- CsCl-type RuAl: LAK density of states within about 0.2 eV of the Fermi energy 0.790 states/eV per atom, mean Fermi speed 5.646 10⁵ m/s
- ZrSiC$_2$ (P3m1), -2.4% biaxial strain in the (0001) plane: DFT-r2SCAN ε$_⊥$ (normal to the (0001) plane) 2.225 %
- Lu$_2$Mg intermetallic (P6$_3$/mmc): DFT-PBEsol density of states within about 0.2 eV of the Fermi energy 1.169 states/eV per atom, isotropic shear modulus μ (Hill approximation) 27.41 GPa, Hill-averaged Young's modulus 68.55 GPa, elastic stiffness c11 89.70 GPa, elastic stiffness c12 28.66 GPa, elastic stiffness c13 20.17 GPa
- CdSiN$_2$ (I$\bar{4}$2d), at 6 GPa: PET-OMAD-S+D3(BJ) (machine-learned potential) lowest ω$_{opt}$(Γ) (< 0 if imaginary) 103.6 1/cm, κ$_l$,avg (300 K) 28.48 W/(m·K), phonon thermal conductivity perpendicular to the c-axis at 300 K 30.05 W/(m·K), κ$_L$,c(300 K) 25.35 W/(m·K), isotopically pure lattice thermal conductivity κ$_{pure}$ at 300 K, averaged over x, y and z 30.44 W/(m·K)
- MgMoRh2 (P4/mmm): DFT-PBEsol (ρλ)_ab 7.634 10⁻¹⁶ Ω m², (ρλ)_c 6.825 10⁻¹⁶ Ω m², VRH Poisson's ratio 0.266, speed of sound (longitudinal, polycrystalline) 5.770 km/s, aggregate shear-wave velocity V$_S$ 3.257 km/s, Debye temperature (elastic) 442.2 K
- BaAg2S2 (I4/mmm): DFT-r2SCAN V/N 22.9 Å³ per atom [experiment: BaAg2S2 (P-3m1): volume 23.97 Å³/atom (diffraction)]
- Ag$_2$ScF$_5$ (silver scandium fluoride) (Immm): HSE12s theoretical band gap 3.92 eV
- TaNiGa intermetallic (F$\bar{4}$3m): DFT-HSE06 theoretical band gap 0.46 eV
- SrCaAg2Ga2 (P-3m1): DFT-r2SCAN mass per unit volume 5.587 g/cc, mean NN distance 2.889 Å, lattice constant a 4.646 Å, lattice parameter c 7.679 Å, Ag-site bond length averaged over the 3 nearest neighbours 2.682 Å
- AgAuAl$_2$O$_4$ (silver gold aluminum oxide) (P$\bar{6}$m2): sX-LDA theoretical band gap 1.58 eV
- Fr$_2$AgBiCl$_6$ (francium silver bismuth chloride) (Fm$\bar{3}$m): DFT-PBEsol electron effective mass 0.37 m_e
- F (R-3m), at 6 GPa: HSE06+D3 theoretical min. direct gap 5.411 eV
- TaO (tantalum oxide) (P4/nmm), on the lattice of VO: DFT-r2SCAN (remark: without LO-TO splitting) ω$_{max}$(Γ) 690 1/cm
- Ba4MgTe5 (R-3m): DFT-r2SCAN hole eff. mass (directional harmonic avg.) 0.530 m_e
- Ti$_3$GaC$_2$ MAX phase: MS-B86bl formation enthalpy -0.88 eV atom⁻¹
- HgPb$_3$Se$_3$Te (R3m), at 2 GPa: DFT-r2SCAN (remark: without LO-TO splitting) ω$_{max}$(Γ) 154 1/cm